{"formula": "BaBiO3", "sg": "R3", "xc": "RS-DDH", "calculated direct band gap [eV]": 3.524}
{"formula": "LiLu2O3H", "sg": "Immm", "xc": "r2SCAN", "hole effective mass (harmonic mean over directions) [m0]": 0.803, "G_H [GPa]": 115.2, "aggregate Young's modulus Y (VRH) [GPa]": 281.1, "Poisson's ratio (Hill)": 0.220, "longitudinal acoustic velocity (polycrystalline average) [km/s]": 5.695}
{"formula": "Sn2ZrS6", "sg": "R-3", "xc": "HSE06+D3(BJ)", "bulk modulus K [GPa]": 41}
{"formula": "CdRb3H5", "sg": "I4/mcm", "case": "+1.6% isotropic strain within the (001) plane", "xc": "PBEsol", "lowest zone-center optical phonon frequency (negative if imaginary) [1/cm]": 29.86, "average ε_∞": 3.203, "mean long-wavelength refractive index": 1.790, "Δn (n_e − n_o)": 0.025}
{"formula": "HfPtSi", "sg": "F-43m", "case": "+2% uniaxial strain along [001]", "xc": "PBEsol", "E(ε) − E(0) [meV atom⁻¹]": 3.068, "stress along the uniaxial loading direction (positive for tension) [GPa]": 2.791}
{"formula": "ZrBa2S2Te2", "sg": "I4/mmm", "xc": "HSE06", "calculated direct band gap [eV]": 0.628}
{"formula": "KRb3Cl4F4", "sg": "Amm2", "case": "+5.4% shear strain between [001] and [100]", "xc": "vdW-DF-C09", "E(ε) − E(0) [meV atom⁻¹]": 1.020, "shear component of the stress tensor [GPa]": 0.254}
{"formula": "AlSi", "sg": "P21/m", "xc": "r2SCAN+D3(BJ)", "electronic DOS in a window of about ±0.2 eV centered on the Fermi energy [states/eV per atom]": 0.299, "mean Fermi velocity ⟨v_F⟩ [10⁵ m/s]": 11.92}
{"formula": "WP2", "sg": "C2/m", "case": "+3% uniaxial strain along [100], other dimensions held", "xc": "r2SCAN", "remark": "without LO-TO splitting", "highest phonon wavenumber at q = 0 (without LO–TO splitting) [1/cm]": 441, "expt.": "unstrained WP2 (C2/m): highest zone-centre phonon 508 cm⁻¹ (single crystal, Raman scattering)"}
{"formula": "Ca6SnPbNF", "sg": "F-43m", "xc": "SevenNet-0 (machine-learned potential)", "volume per atom [Å³ per atom]": 24.2}
{"formula": "PdNi", "sg": "R-3m", "case": "constrained to the NiCu lattice", "xc": "r2SCAN", "total magnetic moment per atom [Bohr magnetons per atom]": 0.51}
{"formula": "Ag3Ru", "sg": "P-6m2", "case": "constrained to the RuRh3 lattice", "xc": "PBEsol", "remark": "doubtful", "total magnetic moment per atom [Bohr magnetons per atom]": 0.11}
{"formula": "YLaNa2Se4", "sg": "P2/m", "xc": "LDA (VWN)", "hole effective mass (harmonic mean over directions) [m0]": 0.511}
{"formula": "Be2CdS2Se", "sg": "Imm2", "xc": "PBEsol", "volume per atom [Å³ per atom]": 17.9}
{"formula": "GaRhRuTa", "sg": "F-43m", "case": "constrained to the ZrRuRhGa lattice", "xc": "PBEsol", "lowest zone-center optical phonon frequency (negative if imaginary) [1/cm]": 134.4}
{"formula": "SiSbSe3", "sg": "R-3", "xc": "HSE06+D3(BJ)", "calculated band gap [eV]": 0.85}
{"formula": "HfSi", "sg": "P63/mmc", "xc": "LDA", "enthalpy of formation [eV per atom]": -0.13, "expt.": "HfSi (Pnma): formation enthalpy -34 kcal/mol (298 K, listed as formation energy)"}
{"formula": "rhombohedral BaTiO3", "sg": "R3m", "case": "at 15 GPa", "xc": "PBEsol", "c44 [GPa]": 143.3, "Poisson's ratio (Hill)": 0.255, "longitudinal acoustic velocity (polycrystalline average) [km/s]": 8.097, "polycrystalline transverse sound velocity [km/s]": 4.643, "θ_D from elastic constants [K]": 676.9, "expt.": "BaTiO3 (P4mm) at ambient pressure: Poisson's ratio 0.34 (296 K), longitudinal speed of sound 5.5 km/s, transverse speed of sound 2.9 km/s"}
{"formula": "Bi2TiZr3P2", "sg": "P3m1", "xc": "r2SCAN", "remark": "without LO-TO splitting", "highest phonon wavenumber at q = 0 (without LO–TO splitting) [1/cm]": 376}
{"formula": "HgB2C8N8", "sg": "P-3m1", "case": "-1.5% isotropic strain within the (0001) plane", "xc": "rVV10", "remark": "without LO-TO splitting", "highest phonon wavenumber at q = 0 (without LO–TO splitting) [1/cm]": 2269}
{"formula": "BaB2HfO6", "sg": "R-3", "case": "-1% [11-20] uniaxial strain", "xc": "r2SCAN", "E(ε) − E(0) [meV atom⁻¹]": 0.723, "stress along the uniaxial loading direction (positive for tension) [GPa]": -1.778}
{"formula": "Th4N4Cl3F", "sg": "Cm", "xc": "PBEsol", "bulk modulus K [GPa]": 26}
{"formula": "Pt2CaSrGe6", "sg": "Amm2", "case": "constrained to the BaSrPt2Ge6 lattice", "xc": "r2SCAN", "calculated band gap [eV]": 0.00}
{"formula": "Pb2Mg2SSe3", "sg": "P3m1", "case": "constrained to the Mg2Hg2SSe3 lattice", "xc": "r2SCAN", "lowest zone-center optical phonon frequency (negative if imaginary) [1/cm]": -39.51}